Compound, Symmetry, System, measured, Functional, Remark, Result
intermetallic TiFe2In, P4/mmm, 90° spin-spiral state, -, LDA, -, net magnetic moment μ 0.0 μB per atom
potassium gold zirconium telluride (K2Au2ZrTe4), C222, -, -, PET-MAD-S 1.6 (machine-learned potential), -, cell volume per atom 33 Å^3/atom
barium bismuth selenide (BaBiSe3), P-1, -, "BaBiSe3 (orthorhombic BaBiSe3 type, P212121): band gap 0.9 eV (powder, 300 K, diffuse reflectance)", HSE06, "doubtful: the k-points may have missed a band edge, or a crossing of bands", theoretical band gap E_g 0.4 eV
Co3Ni3Ge2Si4, Pm, under 16 GPa pressure, -, LDA, "doubtful: the average over energy may be far from the value at the Fermi level itself, and can even change the other way", DOS near E_F (about ±0.4 eV) 0.457 states/eV per atom
C12H16CdN2Se8, C2/m, -, -, r²SCAN+D3(BJ), -, cell volume per atom 15 Å^3/atom
hafnium rhodium silver silicide (HfRh4Ag2Si), P4/mmm, keeping the HfRh4Zn2Si lattice, -, rMS-RPBEl, -, DOS near E_F (about ±0.2 eV) 0.547 states/eV per atom
cesium niobium oxide (CsNbO3), P4mm, -, -, PBEsol, -, theoretical minimum direct band gap 2.610 eV
10H-ZnS, P63mc, shear strain of +2.25% between the [11-20] and [1-100] directions, -, r²SCAN, -, mean nearest-neighbor separation 2.329 Å; d_min(S–first shell) 2.327 Å; first-shell S bond distance (max.) 2.338 Å
gallium niobium oxide (GaNbO4), P-1, -, -, mTASK, -, theoretical band gap E_g 4.6 eV
half-Heusler TiNiGe, F-43m, +2.4% uniaxial strain along [111], -, SCAN, -, cell volume per atom 15 Å^3/atom
TaFeIrNi, Pmmm, -, -, r²SCAN, without LO-TO splitting, ω_max(Γ) 252 cm^-1
tantalum arsenide (TaAs), Fm-3m, -, -, HSE06, -, bulk elastic modulus 174 GPa
CsIO3, R3m, (0001)-plane biaxial strain: -1.6%, unstrained CsIO3 (R3m): band gap 4.2 eV (powder), HSE06@PBE, -, theoretical minimum direct band gap 4.011 eV
intermetallic LaNi2Al5, Immm, -, -, r²SCAN, -, DOS near E_F (about ±0.2 eV) 0.313 states/eV per atom
NbMo2Si3C6, P3m1, -, -, r²SCAN, -, DOS near E_F (about ±0.4 eV) 0.334 states/eV per atom
intermetallic MgAg5, C2/m, -, -, SevenNet-0 (machine-learned potential), -, enthalpy of formation -0.1 eV/atom
SrCaAu2Ga2, P-3m1, "-3% uniaxial strain along [0001], other dimensions held", -, OFR2, "doubtful: the k-mesh, or the interpolation on it, may be too coarse", DOS near E_F (about ±0.2 eV) 0.534 states/eV per atom
tungsten vanadium carbide (WV4C5), P3m1, -, -, PET-MAD-S 1.6 (machine-learned potential), -, wavenumber of the lowest-lying optical phonon at the Brillouin zone centre (negative if imaginary) 90.87 cm^-1
barium strontium cobalt oxide (BaSrCo4O8), P-3, uniaxially strained by +1.5% along [0001], -, PBEsol+SOC, -, net magnetic moment μ 0.0 μB per atom
intermetallic TiNiAl, P63/mmc, -, -, PET-OMat-S (machine-learned potential), -, G_H 45.00 GPa; Young's modulus (Voigt–Reuss–Hill average) 121.3 GPa; elastic stiffness c11 241.0 GPa; elastic stiffness c12 105.1 GPa; elastic stiffness c13 93.76 GPa; elastic stiffness c33 156.8 GPa
silver phosphide (Ag3P11), Cm, (001)-plane biaxial strain: -3%, -, SCAN, -, electron band mass 0.46 mₑ
Lu3SbO3, C2/m, -, -, PBEsol, -, density ρ 9.713 g/cm³; mean nearest-neighbor separation 2.287 Å; cell parameter a 12.68 Å; unit-cell edge length b 3.740 Å; c lattice constant 11.38 Å; conventional unit cell angle β 118.3 degrees
magnesium titanium fluoride (MgTiF6), Fm-3m, -, -, HSE06+BSE, -, binding energy of the first direct exciton 3.568 eV; energy of the lowest optically active exciton 4.537 eV; refractive index at 589 nm including excitonic effects 1.570
intermetallic Ni8AgAu, P2/m, -, -, r²SCAN, -, DOS near E_F (about ±0.2 eV) 1.068 states/eV per atom; spin polarisation of the electronic states near the Fermi level -71.01 %; highest spin moment of any atom 0.825 μB